TaNbS3Se (P3m1), +0.8% (0001) biaxial strain | DFT-PBEsol | calculated VBM–CBM gap: 0.00 eV
Sc4YN5 (C2/m) | DFT (LDA) | calculated VBM–CBM gap: 0.00 eV
ordered MoSe0.5S1.5 (P3m1) | GFN1-xTB (tight binding) (remark: doubtful: it relaxed to a cell whose proportions differ from the given one's by over 8%) | calculated VBM–CBM gap: 0.75 eV [measured: MoSe0.5S1.5 (alloy, P63/mmc): optical gap = 1.79 eV (1 layer, photoluminescence)]
ordered Ta1.5Nb0.5O5 (Pm), +2.4% (001) biaxial strain | DFT-r2SCAN | calculated VBM–CBM gap: 3.27 eV
ordered CrP0.5As0.5 (P-6m2), at a pressure of 4.5 GPa | DFT-PBEsol | calculated VBM–CBM gap: 0.00 eV
Nb4Pt3P8 (P-4m2) | DFT-PBE | calculated VBM–CBM gap: 0.00 eV
baddeleyite-type TiO2, -0.5% (010) biaxial strain | revPBE | calculated VBM–CBM gap: 2.20 eV [measured: unstrained TiO2 (anatase, I41/amd): band gap = 3.2 eV]
K6ZnSe4 (P63mc), +1.5% (0001) biaxial strain | PBEsol+D3 | calculated VBM–CBM gap: 1.58 eV
CdZnSeTe (P3m1), -0.5% biaxial strain in the (0001) plane | DFT-HSE06 | calculated VBM–CBM gap: 0.44 eV
In6AlAs4Sb3 (Imm2), -1% (001) biaxial strain | PBE+D3(BJ) | calculated VBM–CBM gap: 0.00 eV
NaFeF3 (Cmcm), (010)-layered antiferromagnetic order | PBE0 | calculated VBM–CBM gap: 4.34 eV
YGa2AlN4 (Pm) | revTPSS | calculated VBM–CBM gap: 1.27 eV
SnSSe (P3m1), lattice parameters set to PtSSe values | rSCAN | calculated VBM–CBM gap: 0.00 eV [measured: SnSSe (alloy, P-3m1): band gap = 1.59 eV (nanostructure, diffuse reflectance)]
K2PtH6 (Fm-3m) | GW (G₀W₀@PBE) | calculated VBM–CBM gap: 6.43 eV
Ga2Al3As3Sb2 (R3m), +1% biaxial strain in the (11-20) plane | DFT (LDA) | calculated VBM–CBM gap: 0.00 eV
VSi2C3 (P3m1), on the lattice of MoSi2C3 | DFT-PBEsol | calculated VBM–CBM gap: 0.00 eV
GeScSbTe4 (I-4m2) | DFT-HSE06 | calculated VBM–CBM gap: 0.00 eV
NbMoS3 (P21/m), +0.75% shear strain between [001] and [010] | DFT-PBE | calculated VBM–CBM gap: 0.00 eV
CuInS2 (C2/m) | DFT-PBEsol | calculated VBM–CBM gap: 0.00 eV [measured: CuInS2 (chalcopyrite, I-42d): band gap = 1.55 eV]
InGaPAs (Cm) | DFT-HSE06 | calculated VBM–CBM gap: 1.23 eV
Bi2In2As3Br3, 2D sheet | r²SCAN+rVV10 | calculated VBM–CBM gap: 0.70 eV
ordered W0.5Mo0.5Se3 (Pmma) | DFT-HSE06 | calculated VBM–CBM gap: 0.00 eV
ordered W0.5Mo0.5Co3 (P-6m2), +2% uniaxial deformation along [11-20] | RPBE | calculated VBM–CBM gap: 0.00 eV
Al3PAs2 (I-4m2) | DFT-PBEsol | calculated VBM–CBM gap: 1.33 eV
HfRh3 (Pm-3m), -3.6% (001) biaxial strain | rev-vdW-DF2 | calculated VBM–CBM gap: 0.00 eV [measured: unstrained HfRh3 (Cu3Au type, Pm-3m): band gap = 0 eV (a metal, no gap)]
ZrGe5N8 (R-3m) | PBE0 | calculated VBM–CBM gap: 3.09 eV
Cu2SO4, 2D sheet | HSE03 | calculated VBM–CBM gap: 3.45 eV
Ag3Ga3Se2STe3, 2D sheet | DFT-PBE | calculated VBM–CBM gap: 0.00 eV
HfSiO4 (P-3m1) | HSE06@PBE | calculated VBM–CBM gap: 5.47 eV [measured: HfSiO4 (amorphous): band gap = 6.0 eV]
LiSbSe2 (R-3m) | HSE06@PBE | calculated VBM–CBM gap: 1.00 eV
ZrRuN2 (R-3m), +1.5% uniaxial strain along [11-20] | HSE06@PBE | calculated VBM–CBM gap: 1.68 eV
ZrSnSe4 (P2/m), +1.5% (100) biaxial strain | PBE+D3(BJ) | calculated VBM–CBM gap: 0.00 eV